Calculated properties

ordered W$_{0.5}$Mo$_{0.5}$O$_{2}$ (space group P-6m2)
functional: rev-vdW-DF2
stiffness matrix element C13: 11.57 GPa
stiffness matrix element C33: 54.21 GPa
stiffness matrix element C44: 10.48 GPa
Poisson's ratio (Hill): 0.267

Al2AsSb (space group P-4m2)
functional: PBEsol
stiffness matrix element C13: 46.39 GPa
stiffness matrix element C33: 91.85 GPa
stiffness matrix element C44: 42.20 GPa

ordered Sn$_{0.5}$Si$_{0.5}$C (space group P3m1)
functional: LDA
stiffness matrix element C13: 56.19 GPa
stiffness matrix element C33: 448.2 GPa
stiffness matrix element C44: 111.6 GPa

Fe2SSe (space group P4mm)
functional: rVV10
remark: doubtful
stiffness matrix element C13: 21.97 GPa
stiffness matrix element C33: 42.62 GPa
stiffness matrix element C44: 11.01 GPa
Poisson's ratio (Hill): 0.270

ordered AlSe$_{0.5}$S$_{0.5}$ (space group R3m)
functional: optB88-vdW
stiffness matrix element C13: 9.74 GPa
stiffness matrix element C33: 34.18 GPa
stiffness matrix element C44: 7.76 GPa

omega-zirconium (space group P6/mmm)
functional: PBEsol
stiffness matrix element C13: 50.90 GPa
stiffness matrix element C33: 205.5 GPa
stiffness matrix element C44: 32.81 GPa
Poisson's ratio (Hill): 0.305
aggregate compressional wave velocity V$_{P}$: 4.886 km s⁻¹
transverse elastic wave velocity in the polycrystal: 2.587 km s⁻¹
measured: Poisson's ratio 0.311 (ultrasonic velocities), longitudinal speed of sound 4.996 km/s (polycrystal, ultrasonic interferometry at about 7-11 GPa), transverse speed of sound 2.616 km/s (polycrystal, ultrasonic interferometry at about 7-11 GPa)

GaAu$_{2}$ (space group I4/mmm)
functional: PBEsol
stiffness matrix element C13: 130.0 GPa
stiffness matrix element C33: 172.7 GPa
stiffness matrix element C44: 16.10 GPa
Poisson's ratio (Hill): 0.466

ordered In$_{0.5}$Ga$_{0.5}$S (space group R3m)
functional: optB88-vdW
stiffness matrix element C13: 12.81 GPa
stiffness matrix element C33: 37.24 GPa
stiffness matrix element C44: 10.22 GPa